{"compound": "GeTiO3", "space_group": "Pm-3m", "system": "at 3 GPa", "method": "PBE", "calculated direct band gap [eV]": 2.151}
{"compound": "In₂SbBi", "space_group": "No. 160", "method": "PBEsol", "remark": "without LO-TO splitting", "highest-frequency Γ mode without LO–TO splitting [1/cm]": 165}
{"compound": "Ru₃Ir", "space_group": "No. 25", "system": "+4.5% biaxial strain in the (001) plane, other dimensions held", "method": "PBE", "density of electronic states g(E) within roughly 0.2 eV on either side of the Fermi level [states/eV per atom]": 1.007, "strain energy Es [meV per atom]": 120.0, "average of the two in-plane principal stresses (tension taken as positive) [GPa]": 27.39}
{"compound": "AlBN₂", "space_group": "No. 38", "method": "MACE-MPA-0 (machine-learned potential)", "remark": "doubtful: it includes the strain energy of another functional's geometry", "heat of formation [eV/atom]": -0.82}
{"compound": "Ti3VSi4", "space_group": "Pmmm", "method": "r2SCAN", "density of electronic states g(E) within roughly 0.2 eV on either side of the Fermi level [states/eV per atom]": 0.586}
{"compound": "Sc₂GaAl₂As₅", "space_group": "No. 44", "method": "PBEsol", "heat of formation [eV/atom]": -0.53}
{"compound": "LiCaAuAl", "space_group": "F-43m", "method": "SevenNet-l3i5 (machine-learned potential)", "remark": "without LO-TO splitting", "highest-frequency Γ mode without LO–TO splitting [1/cm]": 305}
{"compound": "In2Ge2O7", "space_group": "Fd-3m", "system": "+0.5% biaxial strain in the (110) plane", "method": "MACE-MPA-0 (machine-learned potential)", "atomic volume [Å^3/atom]": 11.0, "experiment": "unstrained In2Ge2O7 (C2/m): volume 12.54 Å³/atom (diffraction)"}
{"compound": "SnGe2Si3N8", "space_group": "Pm", "method": "r2SCAN", "ε(0)": 10.0}
{"compound": "CoZn13", "space_group": "C2/m", "method": "PBEsol", "mean bond length between the Co site and its 12 nearest neighbours [Å]": 2.539}
{"compound": "YSc₆GaN₈", "space_group": "No. 6", "method": "HSE06", "calculated direct band gap [eV]": 1.105}
{"compound": "monoclinic LiVO3", "space_group": "C2/c", "system": "+3% uniaxial strain along [001]", "method": "PBE", "calculated direct band gap [eV]": 3.177, "experiment": "unstrained LiVO3 (C2/c): band gap 3.1 eV (powder, 295 K, diffuse reflectance)"}